HfSrO3 (R3m, no. 160), under 10 GPa / DFT-PBEsol / lattice parameter a 5.720 Å / lattice parameter c 7.006 Å / crystallographic density Dx 7.881 g/cm³ / ⟨dNN⟩ 2.185 Å / smallest separation between any hafnium atom and another atom 2.020 Å [measured: HfSrO3 (orthorhombic perovskite, Pnma) at ambient pressure: density 7.6 g/cm³]
cinnabar-type HgSe, -1% (0001) biaxial strain / PBE+D3(BJ) / volume 25.6 Å^3/atom [measured: unstrained HgSe (F-43m): volume 28.15 Å³/atom (diffraction)]
SrK2C2O6 (R-3m, no. 166) / LDA+U (remark: doubtful) / mh* (harmonic average over directions) 2.334 mₑ
AlInTi4O2 (P-6m2, no. 187), (10-10) in-plane biaxial strain of +1.6%, no out-of-plane cell relaxation / DFT-PBE / electronic density of states near the Fermi level (within about 0.2 eV) 0.687 states/eV per atom / ΔE vs. the undeformed cell 7.242 meV/atom / direction-averaged in-plane stress σip (positive for tension) 5.232 GPa
zinc blende HfC (F-43m, no. 216) / SevenNet-l3i5 (machine-learned potential) / shear modulus (VRH average) 41.33 GPa / E_Hill 113.9 GPa / second-order elastic constant C11 192.1 GPa / second-order elastic constant C12 137.8 GPa / second-order elastic constant C44 54.77 GPa / isotropic Poisson ratio (VRH) 0.378 [measured: HfC (Fm-3m): Young's modulus 464 GPa, Poisson's ratio 0.17 (298 K, approximate value); HfC (rock salt, Fm-3m): shear modulus 179 GPa]
Hg2MnF6 (P42/mnm, no. 136) / PBE+U / theoretical lowest unoccupied minus highest occupied band energy on the Brillouin-zone sampling grid (can exceed the band gap, 0 if smaller than 0.1 eV) 0.33 eV
TaHfC2 (R-3m, no. 166), +2.4% uniaxial strain parallel to [1-100] / DFT-PBE / lattice parameter c 15.73 Å / crystallographic density Dx 13.29 g/cm³ / ⟨dNN⟩ 2.265 Å / minimum distance from Hf to its nearest neighbors 2.308 Å / maximum first-shell bond length around hafnium 2.333 Å / mean ε_trans -0.500 % [measured: unstrained Ta0.5Hf0.5C (alloy, rock salt, Fm-3m): density 13.6 g/cm³ (X-ray diffraction)]
AlCd3Ni3As (Pmm2, no. 25), under 5 GPa / DFT-PBEsol / maximum first-shell bond length around nickel 2.945 Å / volumetric change -4.013 %
L12 Pt3Fe (Pm-3m) / DFT-PBEsol (remark: not the ground state) / electronic density of states near the Fermi level (within about 0.2 eV) 1.173 states/eV per atom / average Fermi velocity 2.973 10⁵ m/s / degree of spin polarisation around EF -37.38 % / maximum local spin moment 3.185 μB / directionally averaged bare plasma frequency 5.860 eV / product of resistivity and electron mean free path, averaged over directions 7.485 10⁻¹⁶ Ω m² [measured: ordered moment 3.3 μB (Cu3Au type, for Fe, 0 K, saturation moment)]
W2VNb (P2/m, no. 10) / PET-OMat-S (machine-learned potential) / volume 16.0 Å^3/atom
AlYIn2N4 (P3m1, no. 156), +0.75% (0001) biaxial strain / mBJ / theoretical Eg 1.71 eV
cuprite Cu2O / DFT (LDA) / volume 12.1 Å^3/atom [measured: volume 12.97 Å³/atom (diffraction)]
Pb4SSeTe2, nanosheet / DFT-HSE06 / theoretical smallest direct gap 0.839 eV
Au2PbSe4 (I41/a, no. 88) / DFT (LDA) / volume 23.4 Å^3/atom
Al2In3As4P (R3m, no. 160) / PBE+D3 / theoretical smallest direct gap 0.308 eV
In3PAs2 (Imm2) / DFT (LDA) / bulk modulus B 63 GPa
Ta2HfSrO8 (Cm, no. 8), -1.5% (001) biaxial strain / DFT-PBE / mh* (harmonic average over directions) 2.275 mₑ
IrSi (F-43m), at 12 GPa / DFT-PBE / electronic density of states near the Fermi level (within about 0.2 eV) 0.349 states/eV per atom / average Fermi velocity 8.827 10⁵ m/s
chalcopyrite CuGaSe2 (I-42d), +1% uniaxial strain along [110] / revPBE+D3(BJ) / ΔE vs. the undeformed cell 0.444 meV/atom / uniaxial stress σ (positive in tension) 0.805 GPa
zinc blende BiGa, under 1 GPa / DFT (LDA) / electronic density of states near the Fermi level (within about 0.2 eV) 0.130 states/eV per atom
SnSi7C8 (Pm, no. 6), [010]–[100] shear strain: +1.5% / GFN1-xTB (tight binding) / theoretical Eg 2.15 eV
ZnMg7O8 (P2/m, no. 10) / HSE06@PBE / theoretical smallest direct gap 5.475 eV
TiZr6N7 (R-3m, no. 166) / PET-OMat-S (machine-learned potential) / shear modulus (VRH average) 133.3 GPa / E_Hill 337.4 GPa / second-order elastic constant C11 403.9 GPa / second-order elastic constant C12 142.5 GPa / second-order elastic constant C13 168.7 GPa / second-order elastic constant C33 387.6 GPa
In6PAs3Sb2 (P3m1, no. 156), +2.4% (0001) biaxial strain / DFT-r2SCAN / electronic density of states near the Fermi level (within about 0.4 eV) 0.446 states/eV per atom / ΔE vs. the undeformed cell 8.001 meV/atom / direction-averaged in-plane stress σip (positive for tension) 2.075 GPa
FeCoNi2 (Pmm2), -3% biaxial strain in the (001) plane / PET-OMat-S (machine-learned potential) / volume 10.6 Å^3/atom
rutile TiO2 (P42/mnm), -1.5% biaxial strain in the (001) plane / DFT-PBE (remark: without LO-TO splitting) / highest optical phonon frequency at Γ 806 cm⁻¹ [measured: unstrained TiO2 (rutile, P42/mnm): highest zone-centre phonon 826 cm⁻¹ (Raman)]
Ga2SeS (P-6m2, no. 187) / GLLB-SC / electron band mass 0.19 mₑ
WMoTe4, sheet / DFT-PBE / conduction band minimum below the vacuum level 3.59 eV
CoRu (Cmmm, no. 65) / DFT-PBEsol (remark: doubtful) / total magnetic moment per atom 1.03 μ_B/atom
Al8P3As5 (Cm, no. 8), Cm ordered phase, 54% dissimilar pairs / DFT-r2SCAN (remark: doubtful: it includes the strain energy of another functional's geometry) / relative energy vs. the Cm ordering with 46% heteroatomic pairs -1.342 meV/atom
FeCuBaYO5 (P4mm, no. 99), (001) in-plane biaxial strain of -1.5%, no out-of-plane cell relaxation / PET-OMat-S (machine-learned potential) / ΔE vs. the undeformed cell 7.359 meV/atom / direction-averaged in-plane stress σip (positive for tension) -6.042 GPa
In3ScO6 (R3, no. 146) / DFT-PBEsol / E_form -2.14 eV per atom